r²SCAN+rVV10 run on Bi₂O₂Se (I4/mmm, tetragonal) finished: formation energy per atom = -1.1 eV/atom; vs measured: formation enthalpy = -437.7 kJ/mol (298 K, temperature dependence of measured decomposition pressure)
Meep, on r²SCAN with the gap of HSE06 run on YBiO₃ (R3c, rhombohedral) finished: zone efficiency of a planar lens at 532 nm = 42.5 %
DD-RSH-CAM with spin-orbit coupling run on AuInTe₂ (Ibam, orthorhombic) finished: theoretical band gap = 1.4 eV
r2SCAN run on LiCd₂GaS₄ (I4̄2m, tetragonal) finished: net spin moment = 0.0 Bohr magnetons per atom
r²SCAN+rVV10 run on Sb₄Te₃Se₃ (Cm, monoclinic) finished: average volume per atom = 30 Å³ per atom
r2SCAN run on Ti2As3Se (P4mm) finished: root-mean-square band velocity at EF = 5.79 10⁵ m/s, intraband plasma frequency for a-axis polarisation = 4.66 eV, ωp,b = 4.66 eV, c-axis plasma frequency = 1.21 eV
r2SCAN run on Sc3RuC4 (Immm), (100) surface finished: workfunction = 3.5 eV
an optimally tuned hybrid (PBE-based, with a spin-orbit correction) run on chalcopyrite CuInS₂ finished: theoretical Eg,dir − Eg,fund (OT hybrid functional) = 0.00 eV